Computed values

crystal	symmetry	case	experimental value	functional	remark	result
ordered PtGe₀.₅Si₀.₅ (010) surface	P2₁/m, #11	3.6 Å film	-	GGA-PBE	doubtful	N(EF) 0.752 states/eV per atom
cobalt (Co)	Fm-3m, #225	-	Co (cubic close-packed (fcc), nanocrystalline, Fm-3m): ordered moment = 1.8 μB (film, 21.6 nm, for Co, 300 K, SQUID magnetometry)	GGA-PBE	-	N(EF) 1.235 states/eV per atom; mean magnitude of the group velocity on the Fermi surface 3.732 10⁵ m/s; spin polarization near the Fermi level -73.57 %; largest single-site spin moment (m_max) 1.744 μB
barium monosilicide (BaSi)	Cmcm, #63	(001) facet, 4.1 Å film	-	rSCAN	-	N(EF) 1.001 states/eV per atom
ordered NiGe₀.₅Si₀.₅ (010) surface	Pmc2₁, #26	5.6 Å film	-	GGA-PBE	-	N(EF) 0.650 states/eV per atom
La₃PTe₂	I4/mmm, #139	-	-	PBE+D3	-	N(EF) 0.318 states/eV per atom
ordered Ta₀.₅Nb₀.₅Sb (100) surface	Imm2, #44	7.3 Å film	-	GGA-PBE	-	N(EF) 0.721 states/eV per atom
FeNbSe₄	Cm, #8	atomically thin sheet, 2 layers	-	DFT-LDA	doubtful	N(EF) 0.329 states/eV per atom
WGeSi (110) surface	I4mm, #107	13.9 Å film	-	GGA-PBE	-	N(EF) 0.619 states/eV per atom
Ni	Fm-3m	(001) surface, 21.1 Å film	-	GGA-PBEsol	doubtful	N(EF) 1.841 states/eV per atom
BaSnGe₂ (001) surface	Cmcm, #63	10.4 Å film	-	GGA-PBE	-	N(EF) 0.187 states/eV per atom
B2 MgSc	Pm-3m	(110) surface, 7.6 Å film	-	GGA-PBEsol	-	N(EF) 1.386 states/eV per atom
lutetium monosulfide (LuS)	P6₃/mmc, #194	(10-10) facet, 18.8 Å film	-	GGA-PBEsol	doubtful	N(EF) 0.681 states/eV per atom